HSEsol gives MgP4 [P21/c] a magnetization M of 0.00 μB/atom. DFT-HSE06 gives AuCuK₂Cl₆ [C2/m, no. 12] a computed smallest direct gap of 0.60 eV. r2SCAN+U gives V₂MgO₆ [C2, no. 5] a magnetization M of 0.00 μB/atom. DFT-r2SCAN gives OsSm₃ [Pnma, no. 62] an average volume per atom of 28.3 Å³/atom. r2SCAN+rVV10 predicts that V₂SrO₆ [Cmc2₁, no. 36] (no spin) has a ρ of 4.31 g/cm^3 and a cohesive energy of the solid of 6.04 eV/atom. DFT-r2SCAN gives GaCoY [Pnma, no. 62] a magnetization M of 0.00 μB/atom. DFT-PBE gives NaOH [Pna2₁, no. 33] a formation energy from the elements of -1.32 eV/atom. Measurements on NaOH (rhombic, Cmcm) find a formation enthalpy of -425 kJ/mol (298 K). DFT-r2SCAN predicts that SiO2 [R-3] has a ρ of 1.86 g/cm^3, an energy relative to competing phases of 16 meV per atom and a cohesive energy of the solid of 6.46 eV/atom. Measurements on SiO2 (hexagonal) find a density of 2650 kg/m³ (298 K). Measurements on SiO2 (phase not stated) find a cohesive energy of 6.25 eV per atom (from heats of formation and atomization). r2SCAN+rVV10 predicts that Mo₁₀Ag₆O₃₃ [P1̄, no. 2] has an average volume per atom of 13.0 Å³/atom. Experiment gives it a volume of 13.71 Å³/atom (diffraction). r2SCAN+rVV10 gives LiBaSeF [P4/nmm] a magnetization M of 0.00 μB/atom. DFT-r2SCAN predicts that SnLi [Fd3̄m, no. 227] has a formation energy from the elements of -0.15 eV/atom. Experiment gives SnLi (ζ) a formation enthalpy of -0.364 eV/atom. DFT-r2SCAN gives GdYGa2Al2 [P-6m2] a formation energy from the elements of -0.64 eV/atom. DFT-PBEsol predicts that antifluorite Li₂O has an average volume per atom of 8.0 Å³/atom. Experiment gives it a volume of 8.19 Å³/atom (diffraction). DFT-PBE gives NiMnCl4 [P2/m] an average volume per atom of 25.1 Å³/atom. r2SCAN+D4 gives BiAgS₂ [Pnma, no. 62] a formation energy from the elements of -0.30 eV/atom. As measured, BiAgS2 (phase not stated) has a formation enthalpy of -118.6 kJ/mol (298 K, EMF). DFT-PBEsol gives Ca3HgTl [Pmc21] (compare: mixture) a V_0 (PBEsol) of 29.96 Å³/atom and an E_form at the PBEsol level of -0.464 eV/atom.